formula & symmetry & functional & result & measured \\
\hline
TlCoGaO$_4$ & Imma & r²SCAN+U & principal component of the electric field gradient at the thallium site 7.16 ×10²¹ V/m²; EFG asymmetry (Tl) 0.13; principal component of the electric field gradient at the cobalt site 11.1 ×10²¹ V/m²; EFG asymmetry (Co) 0.34; magnitude of the Co quadrupole coupling constant 113 MHz; max. NQR freq. (Co) 23.9 MHz & - \\
Rb$_2$HgNp$_3$S$_8$ & R3m & r²SCAN+rVV10 shifted to the HSE06 gap & n(E ⊥ c) at 589 nm 2.50; refractive index n in the crystallographic c direction at λ = 589 nm 2.07 & - \\
MoCuP$_2$ & P6$_3$/mmc & DFT (r2SCAN) & Bader volume averaged over Mo sites 13.7 Å³; Bader volume averaged over Cu sites 10.6 Å³; Bader volume averaged over P sites 16.7 Å³ & - \\
Ca$_2$ZnCrN$_4$ & Pmn2$_1$ & r²SCAN shifted to the HSE06 gap & n$_a$(589 nm) 3.27; refractive index at 589 nm for light polarized along b 2.78; refractive index n in the crystallographic c direction at λ = 589 nm 2.88 & - \\
cubic antiperovskite AgMn3N & - & DFT (r2SCAN) & first-neighbor distance r(Mn–N) 2.01 angstrom; first-neighbor distance r(Mn–Ag) 2.85 angstrom & - \\
Mg$_5$Ag$_2$Ga$_2$ & C2/m & DFT (r2SCAN) & worst-axis ρ$_{0λ}$ 20.0 ×10⁻¹⁶ Ω m² & - \\
PbBrF & P4/nmm & r²SCAN shifted to the HSE06 gap & RI (long-wavelength limit) 2.17; ε$_∞$ 4.73; refractive index at a wavelength of 589 nm 2.26; Δn (long-wavelength limit) 0.170; birefringence at a wavelength of 589 nm 0.198; reciprocal dispersive power 20 & - \\
Cu$_3$Ir$_3$S$_8$ & R$\bar{3}$m & DFT (r2SCAN) & ΔE$_f$ -0.42 eV atom⁻¹ & - \\
FeInIrO$_6$ & P$\bar{3}$1c & r²SCAN+U & G-modulus 77.5 GPa; elastic modulus 203 GPa; Poisson ratio 0.31; D$_{calc}$ 7.57 g/cm3; bulk modulus (K) 172 GPa; elastic anisotropy (universal index) 0.48 & - \\
TiAl3-type Pd3Tl & I4/mmm & DFT (r2SCAN) & calculated SOC-corrected band gap 0.00 eV & - \\
C$_5$H$_6$O$_3$ & P2$_1$2$_1$2$_1$ & r²SCAN+rVV10 & ΔE$_f$ -0.50 eV atom⁻¹ & - \\
Zn$_2$GeF$_8$ & C2/m & DFT (r2SCAN) & first-neighbor distance r(Ge–F) 1.80 angstrom; first-neighbor distance r(Zn–F) 1.96 angstrom & - \\
ScNi2B2C & I4/mmm & DFT (r2SCAN) & absorptive part of the interband relative permittivity at 0.5 eV 16; absorptive part of the interband relative permittivity at 0.75 eV 14; absorptive part of the interband relative permittivity at 1 eV 19; absorptive part of the interband relative permittivity at 1.25 eV 23; absorptive part of the interband relative permittivity at 1.5 eV 23; absorptive part of the interband relative permittivity at 2 eV 18 & - \\
Cs$_3$NaMn$_2$Cl$_9$ & P$\bar{3}$m1 & r²SCAN+U+rVV10 & first-neighbor distance r(Mn–Cl) 2.41 angstrom; first-neighbor distance r(Na–Cl) 2.71 angstrom; first-neighbor distance r(Cs–Cl) 3.55 angstrom & - \\
SbTe & Imm2 & r²SCAN+rVV10 & 11 component of the elastic stiffness tensor in Voigt notation 94.6 GPa; 12 component of the elastic stiffness tensor in Voigt notation 8.3 GPa; 13 component of the elastic stiffness tensor in Voigt notation 33.8 GPa; 22 component of the elastic stiffness tensor in Voigt notation 41.3 GPa; 23 component of the elastic stiffness tensor in Voigt notation 3.8 GPa; 33 component of the elastic stiffness tensor in Voigt notation 58.1 GPa & - \\
Sc$_3$MgAl$_{12}$ & P4/mmm & DFT (r2SCAN) & unscreened Drude ħω_p 5.35 eV; smallest eigenvalue of the unscreened plasma frequency tensor 4.59 eV; first (lowest) plasmon energy 15.38 eV; solar absorptivity of the opaque material 34 %; T$_{lum}$ (film thickness 10 nm) 10 %; width of the energy range where the principal components of Re ε differ in sign 0.00 eV & - \\
CsPmSnS3 & P21/m & r²SCAN+rVV10 & n(Cs 5p) per atom summed over filled states 6.0; band center ε_5p − E$_{VBM}$ of occupied Cs states -8.69 eV; n(Pm 5d) per atom summed over filled states 1.8; n(Sn 5s) per atom summed over filled states 1.6; band center ε_5s − E$_{VBM}$ of occupied Sn states -6.05 eV; n(Sn 5p) per atom summed over filled states 2.0 & - \\
LaPd$_2$Ga$_5$ & Immm & DFT (r2SCAN) & PDOS(E$_F$) of lanthanum 5d orbitals per eV per atom of La 0.42; PDOS(E$_F$) of lanthanum 4f orbitals per eV per atom of La 0.12; PDOS(E$_F$) of palladium 4d orbitals per eV per atom of Pd 0.16; PDOS(E$_F$) of gallium 4s orbitals per eV per atom of Ga 0.047; PDOS(E$_F$) of gallium 4p orbitals per eV per atom of Ga 0.22 & - \\
Ti$_3$Mn$_4$Ge$_4$ & Immm & DFT (r2SCAN) & Bader volume averaged over Ti sites 11.6 Å³; Bader volume averaged over Mn sites 13.1 Å³; Bader volume averaged over Ge sites 19.9 Å³ & - \\
alpha-TeO$_2$ & P4$_1$2$_1$2 & hybrid DFT (HSE06) & calculated direct band gap 4.21 eV; calculated SOC-corrected band gap 4.06 eV; calculated smallest direct gap including spin–orbit coupling (SOC) 4.11 eV & smallest direct gap = 3.79 eV (alpha-TeO2 (paratellurite), powder, diffuse reflectance spectroscopy), optical gap = 3.5 eV \\
Sc$_2$Pd$_3$Si$_2$ & Pbam & DFT (r2SCAN) & absorptive part of the interband relative permittivity at 3 eV 14; absorptive part of the interband relative permittivity at 5 eV 8.6 & - \\
RhPt$_{12}$In$_3$ & P4/mmm & DFT (r2SCAN) & volume per atom 15.9 A^3/atom & - \\
K$_2$Cu$_2$Cl$_5$ & Ima2 & r²SCAN+U+rVV10 & PDOS(E$_F$) of copper 3d orbitals per eV per atom of Cu 0.76; PDOS(E$_F$) of chlorine 3p orbitals per eV per atom of Cl 0.19 & - \\
K$_3$Rh(C$_2$O$_4$)$_2$Cl$_2$·4H$_2$O & C2/m & DFT (r2SCAN) & ratio of bulk modulus to shear modulus 2.13; v$_l$ 4.05 km s⁻¹; shear wave velocity 2.18 km s⁻¹; Debye sound velocity v$_D$ 2.43 km s⁻¹; Debye temperature θ$_D$ 310 K; lower limit of lattice thermal conductivity 0.86 W/mK & - \\
Li$_3$LaP$_2$ & P$\bar{3}$m1 & DFT (r2SCAN) & hole effective mass in the ab plane 1.2 m_0; hole eff. mass (c direction) 0.29 m_0 & - \\
CaMn(PO$_4$)$_2$ & P$\bar{3}$ & r²SCAN+U & magnetization M 0.25 μ_B/atom & - \\
RbTl2RhBr6 & P21/c & r²SCAN+rVV10 & first-neighbor distance r(Rh–Br) 2.49 angstrom; first-neighbor distance r(Tl–Br) 3.21 angstrom; first-neighbor distance r(Rb–Br) 3.32 angstrom & - \\
HfRhIr & P6$_3$/mmc & DFT (r2SCAN) & average Bader charge of Hf 1.81 e; average Bader charge of Rh -0.85 e; average Bader charge of Ir -0.96 e & - \\
CaFeV(P$_2$O$_7$)$_2$ & P1 & r²SCAN+U & 44 component of the elastic stiffness tensor in Voigt notation 59.4 GPa; 55 component of the elastic stiffness tensor in Voigt notation 56.0 GPa; 66 component of the elastic stiffness tensor in Voigt notation 29.9 GPa; 14 component of the elastic stiffness tensor in Voigt notation -5.7 GPa; 15 component of the elastic stiffness tensor in Voigt notation -3.2 GPa; 16 component of the elastic stiffness tensor in Voigt notation 10.2 GPa & - \\
NaSn$_2$SbCl$_8$ & P2/m & r²SCAN+rVV10 & effective hole mass 4° away from the [10$\bar{1}$] direction 0.44 m_0; effective mass of holes in the b direction 0.86 m_0; effective hole mass 7° away from the [101] direction 0.92 m_0 & - \\
KNiInF$_6$ & P$\bar{3}$1c & r²SCAN+U shifted to the HSE06 gap & RI (long-wavelength limit) 1.43; ε$_∞$ 2.05; refractive index at a wavelength of 589 nm 1.44; Δn (long-wavelength limit) 0.021; birefringence at a wavelength of 589 nm 0.022; reciprocal dispersive power 72 & - \\
Na$_2$PtRh$_2$O$_6$ & C2/m & DFT (r2SCAN) & E above hull 19 meV per atom; atomization energy per atom 4.42 eV atom⁻¹; D$_{calc}$ 6.91 g/cm3; E$_{form}$ (SOC) -1.182 eV atom⁻¹ & - \\